SG4 predicts that Ca4CoNi3Ga8 (Cm) (on the lattice of Ba4CoNi3Ga8) has a density of states within about 0.4 eV of the Fermi level of 0.623 states/eV per atom.

HISS gives Mn2PtAl3 (Pmmm) (spins parallel) a calculated band gap of 0.0 eV.

r2SCAN+SOC predicts that CaLaIn4 (F-43m) has a calculated band gap of 0.0 eV.

vdW-DF2 gives CoNi12Au3 (P4/mmm) a density of states within about 0.4 eV of the Fermi level of 1.643 states/eV per atom, a spin polarisation near the Fermi level of -59.67 % and a largest spin moment on one atom of 1.812 μB.

HSE06 predicts that Sc2TiN3 (Cmmm) has a formation energy of -2.0 eV per atom.

PBEsol gives Fe5Ga4Si (P4/mmm) (on the lattice of Fe5Al4Si) a net magnetic moment of 0.2 μB per atom.

MACE-MPA-0 (machine-learned potential) gives ScNiO3 (R3c) a lowest optical phonon at the zone centre (negative if imaginary) of 52.75 cm⁻¹.

SCAN+rVV10 gives Ga3VO7 (R3m) a calculated smallest direct gap of 3.836 eV.

PET-OMAD-S (machine-learned potential) gives Pt2CuZn (Cmmm) a lowest optical phonon at the zone centre (negative if imaginary) of 30.22 cm⁻¹.

PBEsol predicts that W4Mn3 (R-3m) (on the lattice of W4Mo3) has a density of states within about 0.2 eV of the Fermi level of 0.830 states/eV per atom, a spin polarisation near the Fermi level of 29.80 % and a largest spin moment on one atom of 2.505 μB.

r²SCAN gives D023 MnPd3 (+2% biaxial strain in the (100) plane, other dimensions held) a density of states within about 0.2 eV of the Fermi level of 0.726 states/eV per atom, a spin polarisation near the Fermi level of -31.56 %, a largest spin moment on one atom of 4.228 μB, an energy relative to the unstrained cell of 12.19 meV/atom and a mean in-plane stress, positive in tension of 6.107 GPa. Experimentally, unstrained MnPd3 (long-period Cu3Au-type superlattice, I4/mmm) has an ordered moment of 4.1 μB (powder, for Mn, neutron diffraction).

PBEsol predicts that MnP-type NiGe has a volume of 13 Å³ per atom. In the lab, NiGe (Pnma) shows a volume of 13.40 Å³/atom (diffraction).

r²SCAN predicts that modified spinel Mg2SiO4 (+3.6% biaxial strain in the (001) plane, other dimensions held) has an energy relative to the unstrained cell of 30.23 meV/atom and a mean in-plane stress, positive in tension of 13.15 GPa.

r²SCAN predicts that C6H11NO2 (Pna21) (at 2 GPa) has a mean electron effective mass of 1.89 electron masses.

r²SCAN predicts that BeCu2GeS4 (Ama2) has an onset of strong absorption (10 per μm) of 2.147 eV, a reflectance at 589 nm of 26.54 %, an extinction coefficient at 589 nm of 0.432, a refractive index at 193 nm of 2.414 and an extinction coefficient at 193 nm of 1.321.

r²SCAN predicts that InCuGa2Te4 (I-42m) has a volume of 31 Å³ per atom.